| compound | space group | case | functional | remark | result | experimental value |
|---|---|---|---|---|---|---|
| CuAu-ordered GaSb0.5As0.5 | No. 115 | - | DFT (r2SCAN) | - | shear modulus (Hill average) 42.76 GPa; Young's modulus (Hill average) 105.1 GPa; Poisson's ratio (Hill average) 0.229; longitudinal speed of sound in a polycrystal 4.733 km/s; transverse speed of sound in a polycrystal 2.807 km/s; elastic Debye temperature 313.6 K | - |
| ordered W0.5Mo0.5S2 | No. 59 | - | PBE0@PBE | - | calculated smallest direct gap 2.758 eV | W0.5Mo0.5S2 (alloy, P63/mmc): smallest direct gap = 1.92 eV (80 K, reflectance) |
| (010)-oriented TiVO4 surface | No. 65 | 12.9 Å thick | DFT (LDA) | - | magnetic moment 0.2 μB/atom | - |
| Fe3InC | Pm-3m | - | DFT-PBEsol | - | lattice constant a 3.809 Å; density 8.844 g/cm³; mean distance to the nearest neighbour 2.062 Å; mean distance from In to its 12 nearest neighbours 2.693 Å | - |
| PbZrO3 (PZO) | No. 99 | - | DFT-PBE | - | mean electronic relative permittivity 6.019; long-wavelength refractive index (mean over directions) 2.453; birefringence (extraordinary less ordinary index) -0.074 | PbZrO3 (Pbam): electronic permittivity = 4.8, refractive index = 2.18 (at 589 nm, middle principal value) |
| Ti2SeS | Imm2 | - | DFT (LDA) | - | density of states within about 0.4 eV of the Fermi level 0.342 states/eV per atom | - |
| ordered Ga0.25Sc0.625In0.125N | No. 1 | - | PET-MAD-S 1.6+D3(BJ) (machine-learned potential) | - | formation energy -1.4 eV/atom | - |
| In2Ga3PAs4 | R3m | (11-20) surface, 8.2 Å film | HSE06+D3(BJ) | - | calculated band gap 1.8 eV | - |
| Nb2WVO8 | P2/m | F substituting for O (next to 1 Nb and 2 V), 6.25% F | DFT-PBE | doubtful: the cells may differ in a second way, such as a distortion that only some of them made, so their differences needn't come from the stated change | density of states within about 0.4 eV of the Fermi level 0.404 states/eV per atom; net spin moment of the cell 0.003 μB; largest spin moment on one atom 0.001 μB | - |
| Sb2SSeTe | No. 160 | 2D sheet, 2-layer slab | PBE+D3(BJ) | doubtful | ionization potential 5.8 eV | - |
| (11-20)-oriented ordered GaP0.2As0.8 surface | No. 160 | 4.0 Å thick | WC | doubtful: it includes the strain energy of another functional's geometry | surface energy 0.6 J/m2 | - |
| Cd3SSeTe | No. 1 | As replacing Te (As_Te) (site 1 of 2), site fraction 1/4 | MACE-MPA-0+D3(BJ) (machine-learned potential) | - | substitution energy 0.9 eV | - |